Within DFT (r2SCAN), MgRh2Sn in Fm-3m is found to have a magnetic moment of 0.00 μB per atom.

cuprostibite (dicopper antimonide) was studied in DFT (r2SCAN), where its volume equals 16.1 Å3/atom. Measurements on it find a volume of 16.28 Å³/atom (diffraction).

ThGaN in Cmcm was studied in r2SCAN+rVV10, where its ΔH_f equals -1.30 eV per atom.

Be₂LiP₂ in P-3m1 was studied in isotropic Eliashberg theory in PBEsol, where its isotropic Eliashberg T_c equals 4.4 K.